{"compound": "CaClHO", "space_group": "P63mc, no. 186", "method": "r²SCAN", "remark": "without LO-TO splitting", "maximum zone-center phonon frequency (no LO-TO splitting) [cm^-1]": 3753}
{"compound": "Ca5Nb4O15", "space_group": "P-3m1, no. 164", "method": "r²SCAN", "remark": "has imaginary modes; without LO-TO splitting", "maximum zone-center phonon frequency (no LO-TO splitting) [cm^-1]": 913}
{"compound": "CoF6SrZn", "space_group": "P-31c, no. 163", "method": "r2SCAN+U", "remark": "without LO-TO splitting", "maximum zone-center phonon frequency (no LO-TO splitting) [cm^-1]": 459}
{"compound": "K4MnMo4O15", "space_group": "P-3, no. 147", "method": "r2SCAN+U", "remark": "without LO-TO splitting", "maximum zone-center phonon frequency (no LO-TO splitting) [cm^-1]": 949}
{"compound": "AgPd2S3", "space_group": "P-3m1, no. 164", "method": "r²SCAN", "remark": "without LO-TO splitting", "maximum zone-center phonon frequency (no LO-TO splitting) [cm^-1]": 339}
{"compound": "KPb", "space_group": "I41/acd, no. 142", "method": "r²SCAN", "remark": "without LO-TO splitting", "maximum zone-center phonon frequency (no LO-TO splitting) [cm^-1]": 134}
{"compound": "Ca4GeN4", "space_group": "P21/c, no. 14", "method": "r²SCAN", "remark": "without LO-TO splitting", "maximum zone-center phonon frequency (no LO-TO splitting) [cm^-1]": 687}
{"compound": "Ca2CuO3", "space_group": "Immm, no. 71", "observed": "highest zone-centre phonon = 670 cm⁻¹ (powder, FTIR transmission)", "method": "r²SCAN", "remark": "without LO-TO splitting", "maximum zone-center phonon frequency (no LO-TO splitting) [cm^-1]": 668}
{"compound": "Ag2S", "space_group": "Cmcm, no. 63", "method": "r²SCAN", "remark": "without LO-TO splitting", "maximum zone-center phonon frequency (no LO-TO splitting) [cm^-1]": 287}
{"compound": "Cs3Sr2Te6U", "space_group": "C2/m, no. 12", "method": "r2SCAN+rVV10", "remark": "without LO-TO splitting", "maximum zone-center phonon frequency (no LO-TO splitting) [cm^-1]": 148}
{"compound": "O5Sn2Zn", "space_group": "Cmcm, no. 63", "method": "r²SCAN", "remark": "without LO-TO splitting", "maximum zone-center phonon frequency (no LO-TO splitting) [cm^-1]": 751}
{"compound": "Ag3CsS2", "space_group": "C2/m, no. 12", "method": "r²SCAN", "remark": "without LO-TO splitting", "maximum zone-center phonon frequency (no LO-TO splitting) [cm^-1]": 272}